First-principles data

DFT-r2SCAN run on cubic ScAgZn2 (Fm-3m, No. 225), lanthanum substituting for scandium (La_Sc), 1/8 substitution finished: density of states within about 0.4 eV of the Fermi level = 0.384 states/eV per atom
r2SCAN+rVV10 run on orthorhombic CuAsSe2 (Pnma, No. 62), manganese substituting for copper (Mn_Cu), 25% Mn doping (remark: doubtful: the moment doesn't fit the electron count, so bands are partly filled on this k-mesh) finished: net spin moment of the cell = 4.571 μB, largest spin moment on one atom = 4.307 μB
PET-OMat-S (machine-learned potential) run on SrZnGe (P-6m2) finished: elastic constant C44 = 24.45 GPa, Poisson's ratio (Hill average) = 0.205, longitudinal speed of sound in a polycrystal = 4.163 km/s, transverse speed of sound in a polycrystal = 2.536 km/s, elastic Debye temperature = 284.1 K
DFT-HSE06 run on W2SnS4Se2 (P1), Cl substituting for S (site 4 of 4), 1 in 16 finished: computed widest gap near the Fermi level = 0.452 eV, computed gap between filled and empty levels = 0.000 eV
r2SCAN+SOC run on (1 0 0)-oriented tetragonal Sr4Sb2N surface (I4/mmm, No. 139), slab thickness = 10.0 Å finished: computed band gap = 0.00 eV
DFT-r2SCAN run on tetragonal YCu4 (I4/mmm, No. 139) finished: density of states within about 0.2 eV of the Fermi level = 0.419 states/eV per atom
DFT-r2SCAN run on orthorhombic Ag2Al2TeSe3 (Fmm2, No. 42) (remark: doubtful) finished: hole mass (harmonic mean over directions) = 0.704 m_e
DFT-r2SCAN run on hexagonal CaPt4Ga6 (P-6m2, No. 187), silver substituting for platinum (Ag_Pt) (10-fold site), 1/12 substitution finished: lattice constant a = 7.478 Å, lattice constant c = 3.910 Å, mean distance from the doped site to its 10 nearest neighbours = 2.860 Å, change in volume per atom = 0.824 %
DFT (LDA) run on orthorhombic BeZnI4 (I222, No. 23), copper substituting for zinc (Cu_Zn), 1/8 substitution finished: net spin moment of the cell = 1 μB, largest spin moment on one atom = 0.323 μB
DFT-PBEsol run on hexagonal NbCr6SnGe5 (P-6m2, No. 187) finished: density of states within about 0.4 eV of the Fermi level = 1.032 states/eV per atom
HISS run on (1 0 0)-oriented tetragonal Cs2SnBr4I2 surface (I4/mmm, No. 139), slab thickness = 7.9 Å finished: computed band gap = 2.74 eV; vs experimental value: Cs2SnBr4I2 (alloy, Fm-3m): band gap = 1.63 eV (film, from diffuse reflectance spectra)
HSE12 run on MgHfSn2 (R-3m), (10-10) surface, 8.6 Å film finished: density of states within about 0.2 eV of the Fermi level = 0.278 states/eV per atom
DFT-r2SCAN run on Mo4S7Te (P3m1), neutral S vacancy (site 3 of 7), 36-atom cell finished: computed gap between filled and empty levels = 0.000 eV
DFT-r2SCAN run on hexagonal CaRh3Sn2 (P6mm, No. 183), strontium substituting for calcium (Sr_Ca), 1/6 substitution finished: density of states within about 0.4 eV of the Fermi level = 0.479 states/eV per atom
DFT-HSE06 run on tetragonal MgLa2Zn3In4 (P-4m2, No. 115), neutral indium antisite on the zinc site (In_Zn) (4-fold site), calculated in a cell of 30 atoms finished: density of states within about 0.4 eV of the Fermi level = 0.262 states/eV per atom
DFT-HSE06 run on orthorhombic CsK2I2Br (Cmmm, No. 65) finished: volume = 48.7 Å³/atom
SevenNet-0 (machine-learned potential) run on tetragonal Ti3RhZn2 (P4mm, No. 99) finished: volume = 15.5 Å³/atom
DFT-PBEsol run on (11-20)-oriented rhombohedral Lu2Te3 surface (R-3, No. 148), slab thickness = 7.3 Å finished: surface energy = 0.53 J/m2
DFT-PBEsol run on cubic PdGeTe (P213, No. 198), neutral tellurium antisite on the germanium site (Te_Ge), supercell size: 24 atoms, reference: pure elements finished: formation energy = 0.15 eV
PET-OMat-S (machine-learned potential) run on (0 0 1)-oriented orthorhombic PuPt surface (Cmcm, No. 63), slab thickness = 12.7 Å finished: surface energy = 1.07 J/m2
DFT-r2SCAN run on (0 0 1)-oriented monoclinic AlVO4 surface (C2/m, No. 12), slab thickness = 12.1 Å finished: computed smallest direct gap = 2.439 eV
DFT-PBEsol run on Fe2Ge, thin film exposing the (10-10) face, thickness ~11 Å, Ni replacing the outermost Fe atoms finished: work function = 4.76 eV
HLE16 run on ilmenite MgTiO3, hafnium substituting for magnesium (Hf_Mg), 1/8 substitution finished: net spin moment of the cell = 2 μB, largest spin moment on one atom = 0.366 μB
PET-OMat-S (machine-learned potential) run on tetragonal BaCu2P4 (I4/mmm, No. 139) finished: volume = 19.3 Å³/atom